Q: What does r2SCAN give for Yb3Pd4Ge4 (Immm)?
A: The G is 49 GPa.

Q: What does r²SCAN+U give for YMn3Al4O12 (Im-3)?
A: The maximum local magnetic moment is 3.37 Bohr magnetons, the J_s is 0.00 T and the E(lowest non-FM order) − E(FM) is -12 meV per magnetic atom.

Q: What does r2SCAN give for a (111) slab of Fe13Ge3 (Pm-3m)?
A: The E_surf is 2.08 J m⁻².

Q: What does r2SCAN give for SrBON (R-3c)?
A: The E_form is -2.16 eV atom⁻¹.

Task: estimate the AMSET without the carriers' screening of phonons (r²SCAN's bands fitted to HSE06's, with spin-orbit coupling) result for hexagonal antiperovskite Ba3SbN.
Answer: relative contribution of polar optical phonons to hole scattering in the pure crystal at 900 K 98 %, p-type power factor anisotropy at 900 K (AMSET, best-axis peak over worst-axis value at the same doping) 1.5, p-type PF_max (AMSET, best axis, 900 K) 4.8 μW/(cm K²), hole conductivity σ_p from AMSET (10¹⁹ holes/cm³, 900 K) 16 S/cm and hole drift mobility μ computed using AMSET at a carrier density of 10¹⁹ cm⁻³ and 900 K 10 cm²/(V s)

Q: What does r2SCAN give for La6CoHg2 (Amm2)?
A: The volume is 29.9 Å³/atom.

Task: estimate the r2SCAN result for LuRhO3 perovskite.
Answer: G 77 GPa and Young's modulus 206 GPa

Task: estimate the r2SCAN result for zinc-blende GaAs (F-43m).
Answer: volume 22.8 Å³/atom
Experimentally, GaAs (F-43m) has a volume of 22.59 Å³/atom (diffraction).

Task: estimate the r2SCAN result for Li3CaGa2 (Cmcm).
Answer: G 21 GPa and Young's modulus 51 GPa

Task: estimate the r2SCAN result for CuPt-ordered GaAlAs2.
Answer: calculated direct gap E_g^dir 1.34 eV

Task: estimate the r2SCAN result for a (001) slab of monazite-type strontium selenate.
Answer: E_surf 0.42 J m⁻²

Task: estimate the r²SCAN+rVV10 result for Sn3Se4 (R-3m).
Answer: E_form -0.42 eV atom⁻¹

Task: estimate the r2SCAN result for Mg3Ga3Al (Imm2).
Answer: density 3.94 g/cc, energy relative to the most stable decomposition products 63 meV/atom, cohesive energy (E_coh) 2.55 eV atom⁻¹ and total density of states (TDOS) at E_F 0.32 per eV per atom

Task: estimate the r2SCAN result for D024 TiPt3.
Answer: intermediate-to-maximum principal plasma frequency ratio 0.79, fraction of incident solar radiation absorbed by a flat surface 39 %, T_vis (daylight, 10 nm thick film) 9 %, −ε_1/ε_2 at 633 nm 0.00, reflectance at 633 nm 60 % and reflectance contrast between polarisations at 633 nm 0 points

Q: What does r2SCAN give for Y9AlGe3S21 (R3)?
A: The maximum thickness-extensional electromechanical coupling k_t² is 21.1 %, the maximum longitudinal piezoelectric coefficient d_33 is 55.1 pC/N, the maximum longitudinal piezoelectric stress coefficient is 1.68 C/m2, the maximum effective transverse piezoelectric coefficient e31,f is 1.58 C/m2, the g_33,max is 219.6 mV m/N and the (e31,f²/ε)_max is 13.3 GPa.

Q: What does r²SCAN+U give for Zn3V2O8 (C2/m)?
A: The calculated direct gap E_g^dir is 3.12 eV.
Experimentally, Zn3V2O8 (Cmce) has a band gap of 2.96 eV (powder, UV-vis absorption edge with integrating sphere).